Calculated properties

| formula | symmetry | case | theory | remark | result | lab value |
|---|---|---|---|---|---|---|
| ordered Mg<sub>0.8</sub>Hg<sub>0.2</sub>O | #87 | - | PET-MAD-S 1.6 (machine-learned potential) | - | lowest zone-centre optic mode frequency (negative when imaginary) 99.10 cm-1 | - |
| akimotoite (MgSiO<sub>3</sub>) | - | +0.75% uniaxial strain along [1-100] | HSE | - | calculated minimum vertical band gap 8.159 eV | unstrained MgSiO3 (enstatite, Pbca): band gap = 8.8 eV (300 K, normal-incidence specular reflectance) |
| Mn<sub>2</sub>CoSi | #216 | on the lattice of Mn2RuSi | HISS | - | calculated energy band gap 0.00 eV | - |
| Sr<sub>4</sub>MgS<sub>5</sub> | #139 | - | rSCAN | - | calculated minimum vertical band gap 2.702 eV | - |
| Mg3CdTeS3 | R3m | +0.5% uniaxial strain along [11-20] | r²SCAN | without LO-TO splitting | maximum zone-center phonon frequency (no LO-TO splitting) 318 cm-1 | - |
| MgPtCuIn | #216 | - | r²SCAN | - | lowest zone-centre optic mode frequency (negative when imaginary) 86.17 cm-1 | - |
| Cs<sub>2</sub>TiSe<sub>3</sub> | #63 | -2% biaxial strain in the (010) plane | RS-DDH | - | calculated energy band gap 2.04 eV | - |
| VNO2F6 | Cmmm | at 4 GPa | DSH | - | calculated energy band gap 7.82 eV | - |
| NbCr<sub>2</sub>C<sub>2</sub> | #166 | - | vdW-DF3-opt1 | - | average volume per atom 10.4 A^3/atom | - |
| Na<sub>2</sub>HPS<sub>4</sub> | #1 | - | HSE | - | calculated energy band gap 3.57 eV | - |
| La<sub>3</sub>YO | #221 | at 0.5 GPa | HSE | without LO-TO splitting | maximum zone-center phonon frequency (no LO-TO splitting) 268 cm-1 | - |
| ordered PdIn<sub>0.5</sub>Al<sub>0.5</sub> | #194 | - | r²SCAN | - | ρ<sub>ph</sub>(300 K) in the ab plane 6.301 μΩ-cm; phonon-limited resistivity along the c axis at 300 K 10.86 μΩ-cm; electron-phonon coupling strength λ 0.275; mean free path l<sub>e</sub> of conduction electrons at 300 K 15.70 nm | - |
| Na<sub>2</sub>H<sub>2</sub>SSe | #6 | - | r²SCAN | - | average volume per atom 18.2 A^3/atom | - |
| Li2O | Fm-3m | +6.75% shear strain between [001] and [110] | r²SCAN | - | strain energy E<sub>s</sub> 7.206 meV atom⁻¹; σ<sub>shear</sub> 4.273 GPa | - |
| VClBr<sub>3</sub> | #31 | at 3 GPa | rVV10 | - | DOS within ~0.2 eV of E<sub>F</sub> 0.848 states/eV per atom; spin polarization near the Fermi level 100 %; highest spin magnetic moment among all atomic sites 0.932 μ_B | - |
| cotunnite HfO<sub>2</sub> | - | - | rMGGAC | - | calculated minimum vertical band gap 4.045 eV | HfO2 (monoclinic, P21/c): smallest direct gap = 5.61 eV (powder, 300 K, diffuse reflectance) |
| SrPd<sub>2</sub>SiAs | #107 | - | GGA-PBEsol | - | formation energy from the elements -0.83 eV atom⁻¹ | - |
| RuAsO4 | I41md | - | GGA-PBEsol | - | elastic constant C<sub>33</sub> 493.3 GPa; elastic constant C<sub>44</sub> 117.5 GPa; polycrystalline Poisson's ratio ν (Hill average) 0.279; aggregate compressional wave velocity V<sub>P</sub> 7.290 km/s; shear sound speed (polycrystalline) 4.036 km/s; Debye temperature (elastic) 617.7 K | - |
| In3AlSb4 | Pm | - | GGA-PBEsol | doubtful: the gap is so narrow that the bands may be crossed or inverted | calculated energy band gap 0.04 eV | - |
| Pt<sub>3</sub>TeS<sub>3</sub>Se<sub>2</sub> | #8 | - | r2SCAN-L | - | DOS within ~0.2 eV of E<sub>F</sub> 0.125 states/eV per atom | - |
| PbBi<sub>2</sub>S<sub>4</sub> | #166 | - | r2SCAN+rVV10 | without LO-TO splitting | maximum zone-center phonon frequency (no LO-TO splitting) 260 cm-1 | - |
| HfRe | Pm-3m | - | AM05 | without LO-TO splitting | maximum zone-center phonon frequency (no LO-TO splitting) 176 cm-1 | - |
| HfNbCu | #129 | - | GGA-PBEsol | - | lowest zone-centre optic mode frequency (negative when imaginary) 64.36 cm-1 | - |
| TiTa<sub>2</sub>Si<sub>2</sub> | #127 | - | BLYP | - | calculated energy band gap 0.00 eV | - |
| Ga<sub>5</sub>AlP<sub>2</sub>As<sub>4</sub> | #146 | +1.2% uniaxial strain along [1-100] | HSE | - | mean transverse strain ε<sub>trans</sub> -0.260 % | - |
| Sc<sub>2</sub>FeAuC | #123 | at 4 GPa | r²SCAN | - | lowest zone-centre optic mode frequency (negative when imaginary) 67.08 cm-1 | - |
| Nb2Ru | P-3m1 | at 4 GPa | HSE | without LO-TO splitting | maximum zone-center phonon frequency (no LO-TO splitting) 263 cm-1 | - |
| In3IrAu2 | P4/mmm | - | MACE-MPA-0 (machine-learned potential) | doubtful: it relaxed to a cell whose proportions differ from the given one's by over 8% | elastic constant C<sub>11</sub> 87.46 GPa; elastic constant C<sub>12</sub> 94.62 GPa; elastic constant C<sub>13</sub> 90.31 GPa; elastic constant C<sub>33</sub> 108.9 GPa; elastic constant C<sub>44</sub> -1.05 GPa | - |
| rock salt HfN | - | -1% biaxial strain in the (111) plane | r²SCAN | - | basal-plane resistivity scaling figure of merit (ρ<sub>0λ</sub>) 6.735 10⁻¹⁶ Ω m²; ρλ product along [001] 6.538 10⁻¹⁶ Ω m²; strain energy E<sub>s</sub> 3.594 meV atom⁻¹; mean in-plane stress σ<sub>∥</sub> (positive = tensile) -5.014 GPa | - |
| InAlWO6 | P-31c, No. 163 | - | r2SCAN+D3(BJ)-ATM | - | lowest zone-centre optic mode frequency (negative when imaginary) 105.6 cm-1; ⟨ε<sub>∞</sub>⟩ 4.595; orientationally averaged refractive index in the long-wavelength limit 2.144; birefringence (n<sub>e</sub> − n<sub>o</sub>) -0.110 | - |
| LaCuSeTe | #166 | - | r²SCAN | - | crystal density 6.176 g/cm³; average distance from each atom to its closest neighbor 2.799 Å; a 4.634 Å; lattice parameter c 35.48 Å; average of the 4 shortest interatomic distances from the Cu site 2.721 Å | - |
| SrAuZn<sub>2</sub>Ge | #107 | - | MS2 | doubtful: it includes the strain energy of another functional's geometry | formation energy from the elements -0.47 eV atom⁻¹ | - |